Simulation summary

(La₀.₂₅Y₀.₇₅)₂BiO₂ (space group I4/mmm, no. 139), randomly mixed alloy / DFT-r2SCAN / volume: 21 Å^3/atom
(Cu₀.₇₅In₀.₂₅)₂O (space group Pn-3m, no. 224), randomly mixed alloy / DFT-r2SCAN (remark: The cell didn't keep the structure that is given, since its atoms moved up to 1.4 Å from their sites, so its values are those of a distorted form) / volume: 15 Å^3/atom
Ni₃Si₀.₂₅Ga₀.₇₅ (space group Pm-3m, no. 221), randomly mixed alloy / DFT-r2SCAN / volume: 11 Å^3/atom
Ag₂GaAlS₄ (space group I-4, no. 82) / DFT-r2SCAN / volume: 21 Å^3/atom
(Ba₀.₆₅Sr₀.₃₅)₂CuO₃ (space group Immm, no. 71), randomly mixed alloy / DFT-r2SCAN / volume: 16 Å^3/atom
AgBi₃S₅ (space group C2/m, no. 12) / DFT-r2SCAN / volume: 25 Å^3/atom; vs observed: volume 24.46 Å³/atom (diffraction)
InGaAs (In content 24.4%) (space group F-43m, no. 216), randomly mixed alloy / r2SCAN+rVV10 / volume: 24 Å^3/atom